At the LDA level, MgScInS4 [Imma] shows a theoretical direct band gap of 0.531 eV.
At the PBEsol level, Ge₂Si [No. 164] (+1.5% (0001) biaxial strain, out-of-plane dimension fixed) shows a strain energy of 5.851 meV atom⁻¹ and an avg. in-plane stress (+ = tension) of 2.777 GPa.
At the OFR2 level, SrMgCd5 [I-4m2] shows a density of states within about 0.2 eV of the Fermi energy of 0.321 states/eV per atom.
At the HSE06 level, GeSi2 [P-3m1] (-1.5% biaxial strain in the (0001) plane) shows a theoretical electronic band gap of 1.00 eV.
According to r²SCAN+rVV10, Nb₅Cr [No. 65] has a mean atomic volume of 16.8 Å³/atom.
At the r²SCAN+D4 level, MgZnCuInS4 [I-4] shows a ⟨ε_∞⟩ of 5.954 and a long-wavelength refractive index n_∞ averaged over polarisation directions of 2.440.
According to r²SCAN+D3(BJ), Sr₃GeO₅ [No. 215] (at 10 gigapascals) has a theoretical electronic band gap of 3.05 eV.
At the r2SCAN level, Hf₂WCu [No. 123] (cell parameters taken from Ti₂WCu) shows a mean nearest-neighbour (NN) spacing of 2.699 Å and a mean bond length between the Hf site and its 14 nearest neighbours of 2.886 Å.
At the BEEF-vdW level, Ta2W3Ti2 [R-3m] shows a density of states within about 0.2 eV of the Fermi energy of 1.272 states/eV per atom.
At the r²SCAN+D3(BJ)-ATM level, ordered Sc₀.₂₅Al₀.₇₅N [No. 160] (remark: without LO-TO splitting) shows a top zone-centre optical mode of 838 cm⁻¹.
At the r2SCAN level, ordered In₀.₅Al₀.₅BN₂ [No. 6] shows a minimum distance from Al to its nearest neighbors of 1.895 Å and a longest Al–neighbour distance in the first coordination sphere of 1.991 Å.
According to PBEsol, MgSn2 [C2/c] has a mean atomic volume of 24.4 Å³/atom.
According to SevenNet-l3i5 (machine-learned potential), IrCoCuAl₃ [No. 99] has a mean atomic volume of 13.0 Å³/atom.
At the HSEsol level, TiTa₃Si₂ [No. 42] ((001) biaxial strain, ε = +1%) shows a theoretical electronic band gap of 0.00 eV.
At the HSE06 level, β-Bi₂Ti₄O₁₁ ((001) biaxial strain, ε = -2%) shows a mean atomic volume of 11.9 Å³/atom. In the lab, unstrained Bi2Ti4O11 (C2/m) shows a volume of 12.24 Å³/atom (diffraction).
At the PET-MAD-S 1.6 (machine-learned potential) level, SrAl₂B₂O₇ [No. 155] shows a mean atomic volume of 13.9 Å³/atom. When it is measured, the volume is 13.84 Å³/atom (diffraction).